First-principles data

InAlN2 (P3m1) (+1% biaxial strain in the (0001) plane) was studied in r2SCAN+D3(BJ), where its volume equals 13.0 Å³ per atom.
cubic Ni3AuMn4O12 (No. 204) was studied in PBE+U, where its largest spin moment on one atom equals 3.390 μB.
Within PET-MAD-S 1.6 (machine-learned potential), tetragonal NbVC2 (No. 123) (remark: without LO-TO splitting) is found to have a highest zone-center phonon of 620 cm⁻¹.
Within PBEsol, Ba3Pb2O7 (Fmmm) (on the lattice of Ba3Ti2O7) is found to have a hole mass (harmonic mean over directions) of 0.543 m_e.
rhombohedral CrNaSSe (No. 160) was studied in PBE, where its hole mass (harmonic mean over directions) equals 2.645 m_e and its largest spin moment on one atom equals 2.968 μB.
monoclinic ordered W0.5Mo0.5Si2 (No. 3) ((010) biaxial strain, ε = +1.6%) was studied in MS2 (remark: doubtful: the gap is so narrow that the bands may be crossed or inverted), where its calculated band gap equals 0.10 eV.
rhombohedral Bi2Ni2TiMg (No. 160) ((0001) biaxial strain, ε = +1%) was studied in PBEsol, where its lattice constant a equals 4.336 Å, its lattice constant c equals 20.99 Å, its density equals 8.857 g/cm³, its mean distance to the nearest neighbour equals 2.569 Å, its shortest distance from Mg to its first shell of neighbours equals 2.689 Å and its longest distance from Mg to its first shell of neighbours equals 3.064 Å.
wurtzite AlN was studied in rSCAN, where its volume equals 10.4 Å³ per atom. When it is measured, the volume is 10.43 Å³/atom (diffraction).